With LDA (VWN), we obtain for Rb2GeBr2I2 (space group I4/mmm) a directionally averaged hole effective mass (harmonic mean) of 0.180 m0.

In the lab, unstrained Li3PO4 (Pnma) shows an optical gap of 8.37 eV (single crystal, 78 K, optical absorption edge at K = 100 cm-1). With r2SCAN, we obtain for Li3PO4 (space group Pnma) (+3% biaxial strain in the (010) plane, other dimensions held) a calculated minimum direct band gap of 6.302 eV.

Calculations on Au2Bi2ZrO4Se2 (space group I4/mmm) with LDA yield a calculated minimum direct band gap of 0.513 eV.

With EAM (force field), we obtain for NiAgAl2 (space group Fm-3m) (remark: without LO-TO splitting) a maximum zone-center phonon frequency (no LO-TO splitting) of 216 1/cm.

Calculations on Mn4CoPd15 (space group P4/mmm) with PBEsol yield a density of states N(E) averaged over approximately E_F ± 0.4 eV of 1.044 states/eV per atom, a spin polarization near E_F of -6.33 % and a maximum spin magnetic moment on a single atom of 3.861 μB.

Experimentally, GeSe2 (I-42d) at ambient pressure has a = 5.731, c = 9.691 Å (powder X-ray diffraction). Experimentally, GeSe2 (amorphous) at ambient pressure has a density of 4.22 g/cm³. With HSE06, we obtain for GeSe2 (space group I-42d) (at 8 GPa) a lattice parameter a of 5.182 Å, a lattice constant c of 9.956 Å, a ρ_calc of 5.729 g/cm^3, an average nearest-neighbor distance of 2.330 Å, a smallest first-neighbour distance of selenium of 2.330 Å and a d_max from Se to its first coordination shell of 2.330 Å.

Calculations on Nb6AlPb (space group Pm-3) with HSE06 yield a density of states N(E) averaged over approximately E_F ± 0.2 eV of 0.829 states/eV per atom.

Calculations on Nb4O5 (space group I4/m) with PBEsol yield a density of states N(E) averaged over approximately E_F ± 0.2 eV of 0.317 states/eV per atom.